## HfCaK2S4 in P2/m
BEEF-vdW results
volume per atom: 25.3 A^3/atom

## K2TeI4 in I4/mmm
rSCAN results
volume per atom: 45.2 A^3/atom

## SnTiHfBa3O9 in P3m1
r2SCAN meta-GGA results
volume per atom: 13.8 A^3/atom

## Sr2CaInN in P4/mmm
HSE12s results
volume per atom: 27.8 A^3/atom

## Cd5Mg in P-62m
HSE06 hybrid DFT results
volume per atom: 21.9 A^3/atom

## HfGeS4 in I4_1/a
DFT (PBEsol) results
volume per atom: 18.9 A^3/atom

## KN3 in R-3m
r2SCAN meta-GGA results
volume per atom: 20.4 A^3/atom
measured: KN3 (I4/mcm): volume = 16.62 Å³/atom (diffraction)

## ordered Hf0.5Ti0.5Mo in P4/mmm
HISS+SOC results
remark: doubtful: it relaxed to a cell whose proportions differ from the given one's by over 8%
volume per atom: 17.6 A^3/atom

## Ca4Au in Pm-3m
DFT (PBEsol) results
volume per atom: 37.4 A^3/atom

## LuScTe2BrCl in Pmm2
rVV10 results
volume per atom: 31.5 A^3/atom

## Cu2PdFe in P4mm, +2% [100] uniaxial strain
EAM (force field) results
volume per atom: 12.8 A^3/atom

## Ba3SrCaO5 in Cm
HSEsol+SOC results
volume per atom: 18.3 A^3/atom

## PbNiO3 in R-3
HSEsol results
volume per atom: 14.9 A^3/atom

## Zr2RuPd in Fm-3m
HSE06 hybrid DFT results
volume per atom: 17.8 A^3/atom

## BaCu2O3 in Cmmm
DFT (PBEsol) results
volume per atom: 14.6 A^3/atom

## MgIn2HfO6 in R3, -1.5% uniaxial strain along [11-20]
HSE06 hybrid DFT results
volume per atom: 12.0 A^3/atom

## HgCd2MgTe4 in P-42m
DFT-LDA results
volume per atom: 33.1 A^3/atom

## CuPt2Mo in P4/mmm
DFT-LDA results
volume per atom: 13.8 A^3/atom

## HgLaTlBr6 in P312, at 1 GPa
DFT-LDA results
volume per atom: 32.6 A^3/atom

## CrZnF6 in R-3, +1.2% [0001] uniaxial strain
HSE06 hybrid DFT results
volume per atom: 12.9 A^3/atom

## Sn5Si2C in P3m1, at 2 GPa
TM results
volume per atom: 24.7 A^3/atom

## Ag2AuCu in P4/mmm
EAM (force field) results
volume per atom: 15.8 A^3/atom

## SrO2 in Cmcm
PBE0-1/3 results
volume per atom: 17.2 A^3/atom
measured: SrO2 (I4/mmm): volume = 13.76 Å³/atom (diffraction)

## W5MoN6 in P-6m2
optB86b-vdW results
volume per atom: 10.2 A^3/atom

## GaAuTe2 in I-42d, +3.6% [110] uniaxial strain
HSE06 hybrid DFT results
volume per atom: 30.4 A^3/atom

## RbZn2BO3Cl2 in R32, at 6 GPa
r²SCAN+D4 results
volume per atom: 17.4 A^3/atom

## TaWGe2Si2 in Cmmm
LAK results
volume per atom: 15.0 A^3/atom

## HgCs2Se in Fm-3m
WC results
volume per atom: 37.7 A^3/atom

## Sn2TiSe6 in C2/m, (001) in-plane biaxial strain of -3%
rVV10 results
volume per atom: 25.1 A^3/atom

## ZnIrSr2 in Cm
HSE06 hybrid DFT results
volume per atom: 33.2 A^3/atom

## normal spinel Al2MgO4, +1.2% [111] uniaxial strain
MACE-MPA-0 (machine-learned potential) results
volume per atom: 9.8 A^3/atom
measured: unstrained Al2MgO4 (Fd-3m): volume = 9.87 Å³/atom (diffraction)

## Al6P5As in P3m1, at 1.5 GPa
GFN1-xTB (tight binding) results
volume per atom: 21.0 A^3/atom